Calculations on GaRbTe2 in I4/mcm, #140 with HSE06 hybrid DFT yield a calculated E_g (direct) of 1.87 eV.
Calculations on RbYTe2 in P63/mmc with r2SCAN+rVV10 yield an E_form of -1.66 eV per atom.
With HSE06 hybrid DFT, we obtain for NaBa2As in R-3m a magnetic moment per atom of 0.00 μB/atom.
Calculations on AlTeO3F in P3, #143 with r2SCAN meta-GGA yield a theoretical density of 3.48 g/cc and an atomisation energy per atom of 4.80 eV per atom.
Calculations on K2H3N in Cm, #8 with HSE06+D3 yield a calculated E_g (direct) of 4.20 eV, a theoretical density of 1.70 g/cc and an energy relative to the most stable decomposition products of 22 meV atom⁻¹.
Calculations on Cu42Ba5P10 in P4/mmm, #123 with r2SCAN meta-GGA yield a theoretical density of 7.16 g/cc, an energy relative to the most stable decomposition products of 35 meV atom⁻¹, an atomisation energy per atom of 3.91 eV per atom and a Fermi-level density of states of 0.39 per eV per atom.
Calculations on AgBaO2 in P42/mmc, #131 with r2SCAN meta-GGA yield a volume-normalized absorption cross-section of a small spherical particle in water, averaged over λ = 700–1350 nm of 12.8 μm² per μm³ and a volume-normalized absorption cross-section of a small spherical particle in water, averaged over λ = 400–700 nm of 21.6 μm² per μm³.
With r2SCAN meta-GGA, we obtain for Cs3PO2S2 in Pnma a volume of 29.4 A^3/atom.
Calculations on NaOH3S in Cc with a learned potential, on a structure that the potential relaxed and DFT didn't yield a volume of the MLFF-optimized structure without DFT optimization of 14.69 A^3/atom, a formation energy from a machine-learning potential on its own relaxed structure without DFT relaxation of -0.976 eV per atom and a ΔE_MLIP vs. competing phases (MLIP-relaxed, not DFT-relaxed) of -1 meV atom⁻¹.
Calculations on clinopyroxene MgGeO3 in C2/c with r2SCAN meta-GGA yield an electron density-of-states effective mass of 0.38 m0, a m*_e along the lightest axis of 0.37 m0, a heaviest principal electron mass of 0.41 m0, an energy separation to the next conduction band at the CBM of 2.24 eV, a hole density-of-states effective mass of 3.18 m0 and a hole effective mass in the lightest direction of 0.94 m0.
With r2SCAN meta-GGA, we obtain for ScDyOS2 in P4/nmm, #129 (remark: 4f moments left out) a magnetic moment per atom of 0.00 μB/atom.
With r2SCAN meta-GGA, we obtain for TiNaON in Pmmn, #59 (spin polarisation off) a theoretical density of 3.26 g/cc and an atomisation energy per atom of 5.42 eV per atom.
Experiment gives RhI3 (C2/m) an optical gap of 1.2 eV (powder). With HSE06 hybrid DFT, we obtain for RhI3 in P-1, #2 a calculated bandgap of 1.28 eV.
Calculations on Ho2O2CN2 in P-3m1, #164 with r2SCAN meta-GGA yield a shear modulus μ of 29 GPa and a Young modulus of 80 GPa.
Calculations on RaIn2Ga2 in I4/mmm with r2SCAN meta-GGA yield a magnetic moment per atom of 0.00 μB/atom.
Calculations on CuNi4La in P-6m2, #187 with r2SCAN meta-GGA yield a theoretical density of 8.51 g/cc, an energy relative to the most stable decomposition products of 2 meV atom⁻¹, an atomisation energy per atom of 4.63 eV per atom and a Fermi-level density of states of 0.74 per eV per atom.
With r2SCAN meta-GGA, we obtain for Tl8B2Se6BrCl in P3m1, #156 a magnetic moment per atom of 0.00 μB/atom.
Calculations on Be3WN4 in P63mc with Boltzmann equation in r2SCAN yield a ratio of coherence conductivity κ_c to total lattice thermal conductivity κ_L at room temperature (BTE with the r2SCAN functional) of 2 %, an orientationally averaged κ_lat at room temperature from r2SCAN of 23.6 W/(m·K), a max/min LTC anisotropy at room temperature (DFT-r2SCAN + BTE) of 1.22, a lowest principal lattice thermal conductivity at room temperature from the phonon Boltzmann equation with r2SCAN force constants of 22.01 W/(m·K) and an average relative linewidth ⟨Γ/ω⟩ at room temperature from the r2SCAN phonon Boltzmann equation of 0.7 %.
Calculations on TiPN3 in Amm2, #38 with r2SCAN meta-GGA yield a calculated bandgap of 0.89 eV.
With a calculation of effective masses (r2SCAN on HSE06+D3's structure, without spin-orbit coupling), we obtain for GaNaTe2 in I4/mcm, #140 an average hole effective mass of 0.49 m0, an electron density-of-states effective mass of 0.20 m0, a m*_e along the lightest axis of 0.19 m0, a heaviest principal electron mass of 0.21 m0, an energy separation to the next conduction band at the CBM of 3.20 eV and a hole density-of-states effective mass of 1.37 m0.
Calculations on NaOH in P21, #4 with r2SCAN meta-GGA (remark: without LO-TO splitting) yield a maximum zone-center phonon frequency (no LO-TO splitting) of 3660 cm⁻¹.
Calculations on MgCsP in P4/nmm, #129 with DD-r2SCANH with spin-orbit coupling yield an excess of the smallest direct bandgap over the fundamental bandgap at the DD-r2SCANH level of 0.04 eV.
With r2SCAN meta-GGA, we obtain for La2Te2S in Cmc21, #36 a high-frequency dielectric constant ε_∞ (r2SCAN) of 7.85.
With r2SCAN meta-GGA, we obtain for Ti2H3 in Pn-3m, #224 (spin polarisation off) a theoretical density of 3.95 g/cc, an atomisation energy per atom of 3.76 eV per atom and a Fermi-level density of states of 0.586 per eV per atom.